Simulation summary

- KSbBr4 [P2/c]: r2SCAN+rVV10 net magnetization 0.00 μB/atom
- HgZnSe4C4N4 [I-4]: r2SCAN mean atomic volume 22.2 Å³/atom [experiment: volume 21.32 Å³/atom (293 K, diffraction)]
- Bi2O5Te [Cmc21]: r2SCAN, of the electrons alone, at long wavelengths linear birefringence 0.088, RI 2.390 [experiment: Bi2O5Te (smirnite, Aem2): refractive index 2.35 (at 589 nm, least principal value)]
- ScCsH4 [P4/mmm]: r2SCAN+rVV10 net magnetization 0.00 μB/atom
- Cs2PdBr4 [P4/mmm]: HSE06 theoretical smallest direct band-gap energy Eg,dir 2.82 eV
- Al3CaSr2 [R-3m]: r2SCAN, for the best-conducting or the mean polarisation lowest plasmon energy (best-conducting or mean polarization) 11.08 eV
- Pa2O3N [P-4m2]: PBE mean atomic volume 13.4 Å³/atom
- LuAlB2O6 [R-3]: DD-r2SCANH with spin-orbit coupling bandgap difference (lowest direct − fundamental, DD-r2SCANH) 0.14 eV
- Hg2CaCl6 [C2/m]: r2SCAN+rVV10 ΔEf -1.48 eV atom⁻¹
- PbBaBr3Cl [Pmc21]: HSE06 theoretical band-gap energy 3.94 eV
- AlPt2Li [Fm-3m]: r2SCAN mean atomic volume 13.3 Å³/atom
- SnCa [Cmmm]: PBEsol bulk modulus 44 GPa